## ZnNiF$_6$ (P2$_1$/c)
r2SCAN+rVV10 results
volume: 11.1 Å³/atom

## antifluorite Li2Te (Fm-3m), interstitial H
the study of a defect (r2SCAN, against HSE06's band edges) results
formation energy of interstitial H⁺ at the valence-band top: 0.90 eV

## HO–Si–O–Si(O)–OH dimers at −1% strain
PBE results
strain and crowding energy: 0.29 eV per dimer
ionisation energy: 4.44 eV

## Y8N7 (Fm-3m), compare: mixture
PBE results
volume in PBE: 15.85 Å³ per atom
formation energy in PBE: -1.578 eV per atom

## GaN: GaN with 3 F added and 1 Ga removed, in charge state +1, structure e52953
Our DFT code (PBEsol) results
energy from the start: -0.13 eV

## SnP (I4mm)
r²SCAN results
net magnetic moment: 0.00 μB/atom

## Li4MoO5 (P-1)
r²SCAN results
density: 3.85 g/cm³
energy above competing phases: 11 meV/atom
cohesive energy: 4.90 eV/atom

## Ge: germanium with 1 B, 1 Sn and 2 H added, and 3 Ge removed, in charge state −1, structure 3018ac
Our DFT code (PBEsol) results
energy from the start: 0.73 eV

## BPO$_4$ (ATS topology) at T = 325 K and p = 3.5 bar
PBE-D3(BJ) results
energy above the quartz form: 2.84 kJ/mol per T

## Si: silicon with 1 C, 2 O and 1 H added, and 1 Si removed, structure 6a1e96
r²SCAN results
energy from the start: -1.77 eV

## ThN2H2 (P21/m)
HSE06 results
computed band gap: 3.71 eV

## crystal of GaP with zinc doping of 10^17.6 per cm³, thermally annealed at 500 °C following 900 °C growth at anion share 0.3 under hydrogen at 10^−2 bar
Our DFT code (r2SCAN) results
remark: an upper limit
log10 of the compensating charge per cm³: 12

## CuSiBSe$_4$ (I-4)
r²SCAN results
computed least direct gap: 1.02 eV

## WC on 2.4 nm HfO2 and 0.7 nm SiO2, oxygen plane with 2 C and 1 N
Our DFT code (LDA) results
threshold voltage: 0.392 V
channel charge: 4.03 10¹²/cm²
effective work function: 4.61 eV
work of separation: 8.46 J/m²

## MoC on 2.2 nm HfO2 and 1 nm SiO2, cap plane with 2 Sc, contact plane with 3 Ta and 1 Ti
VASP (PBE) results
threshold voltage: -0.242 V
log10 of the gate leakage: -4.81 A/cm²
effective work function: 3.99 eV

## tetragonal yttrium oxychloride
HSE06 results
computed band gap: 6.44 eV

## matlockite-type lead fluoroiodide
r2SCAN, averaged at 300 K results
mean hole mass: 0.84 mₑ

## MgIrPt$_2$ (P4/mmm)
r²SCAN results
net magnetic moment: 0.00 μB/atom

## Ga-doped Ge (10^20.58 cm⁻³) grown at 900 °C
Our DFT code (r2SCAN) results
log10 of the holes per cm³: 20.58
log10 of the solubility per cm³: 20.94

## BaLuPt$_2$ (Pmmn)
r²SCAN results
volume: 25.4 Å³/atom

## HfO2: polar orthorhombic HfO2 with 2 H added, in charge state +2, structure 1dbed4
Our DFT code (PBEsol) results
energy from the start: -0.23 eV

## Ir2Be (I4/mmm), (103) surface
PBE results
surface energy: 2.16 J/m2

## beta-lithium metatitanate (C2/c)
HSE06 results
formation energy: -2.75 eV/atom
lab value: formation enthalpy = -1671 kJ/mol (298.15 K, National Bureau of Standards selected value)

## ZrIn$_3$ (I4/mmm)
r²SCAN results
formation energy: -0.34 eV/atom